{"compound": "ordered Mg0.5Zn0.5S", "space_group": "Pmc21", "system": "-3.6% uniaxial strain along [010]", "method": "hybrid DFT (HSE06)", "calculated electronic band gap [eV]": 3.72}
{"compound": "AgAuGa2S4", "space_group": "P2221", "method": "r2SCAN0", "calculated electronic band gap [eV]": 2.39}
{"compound": "Ta-Mo-Ir-Co compound TaMo3Ir2Co2", "space_group": "Fmm2", "method": "hybrid DFT (HSE06)", "calculated electronic band gap [eV]": 0.00}
{"compound": "lanthanum platinum arsenide (LaPt2As)", "space_group": "I-42d", "method": "hybrid DFT (HSE06)", "remark": "doubtful: the gap is so narrow that the bands may be crossed or inverted", "calculated electronic band gap [eV]": 0.08}
{"compound": "CaPS3", "space_group": "R-3", "system": "+4.5% uniaxial strain along [1-100]", "method": "B1WC", "calculated electronic band gap [eV]": 3.75}
{"compound": "cesium rubidium mercury antimonide (Cs2Rb2HgSb2)", "space_group": "R-3m", "method": "hybrid DFT (HSE06)", "calculated electronic band gap [eV]": 1.25}
{"compound": "Ba2Cl2CuO2", "space_group": "I4/mmm", "system": "on the lattice of Sr2CuO2Cl2", "method": "DFT (LDA)", "calculated electronic band gap [eV]": 0.00}
{"compound": "titanium vanadium molybdenum oxide (TiVMo2O6)", "space_group": "R3", "system": "-2% uniaxial strain along [0001]", "method": "hybrid DFT (HSE06)", "remark": "doubtful", "calculated electronic band gap [eV]": 0.00}
{"compound": "lithium bismuth oxide (LiBiO2)", "space_group": "P21/m", "method": "TM", "calculated electronic band gap [eV]": 2.37}
{"compound": "ordered VSe1.75S0.25", "space_group": "P3m1", "system": "no spin", "method": "rSCAN", "calculated electronic band gap [eV]": 0.00}
{"compound": "F6KSb", "space_group": "R-3", "method": "HISS", "calculated electronic band gap [eV]": 9.12}
{"compound": "C30H12O4", "space_group": "P-1", "system": "at 6 GPa", "method": "HSE06+D3", "calculated electronic band gap [eV]": 1.68, "lab value": "C30H12O4 (P-1): optical gap 2.2 eV (film, UV-vis absorption onset)"}